SrPtZn [P-6m2, #187], point defect In_Zn, site fraction 1/8 by optB88-vdW => density of states within about 0.4 eV of the Fermi level 0.409 states/eV per atom
Y5Ir2Ga [Fmmm, #69] by HISS => density of states within about 0.4 eV of the Fermi level 0.739 states/eV per atom
TiRuRhAl [F-43m, #216], point defect Ga_Al, site fraction 1/8 by HSE => density of states within about 0.4 eV of the Fermi level 0.039 states/eV per atom
MgCu2 [P63/mmc, #194] by GAM => density of states within about 0.4 eV of the Fermi level 0.359 states/eV per atom
Y2V2O7 [Fd-3m, #227], point defect Sc_V, site fraction 1/8 by HSE => density of states within about 0.4 eV of the Fermi level 0.003 states/eV per atom, net spin moment of the cell 6 μB, largest spin moment on one atom 0.882 μB
CuGeAsS [R3m], P substituting for As, 25% P by DFT-LDA => density of states within about 0.4 eV of the Fermi level 0.128 states/eV per atom
L21 NbCo2Al by AM05 => density of states within about 0.4 eV of the Fermi level 0.641 states/eV per atom, spin polarisation near the Fermi level 1.92 %, largest spin moment on one atom 0.954 μB [experiment: ordered moment 0.67 μB (for Co)]
Y5Ir2 [C2/c] by v2-sregTM => density of states within about 0.4 eV of the Fermi level 1.001 states/eV per atom
Ti5V3Al2N6 [P3m1], Mn substituting for V (site 1 of 3), 11.1% Mn by r²SCAN (remark: doubtful: the cells may be in different spin or electronic states, so their differences needn't come from the stated change) => density of states within about 0.4 eV of the Fermi level 0.454 states/eV per atom
dihafnium sulfide (Hf2S) [P63/mmc, #194], point defect Te_S, site fraction 1/8 by r²SCAN => density of states within about 0.4 eV of the Fermi level 0.428 states/eV per atom
Zr3MoRu2Si3 [Cm, #8], point defect Ta_Zr (site 1 of 2), site fraction 1/9 by DFT-LDA => density of states within about 0.4 eV of the Fermi level 0.403 states/eV per atom
Ca2RhAl3 [R-3m], La substituting for Ca, 1 in 8 by BEEF-vdW => density of states within about 0.4 eV of the Fermi level 0.535 states/eV per atom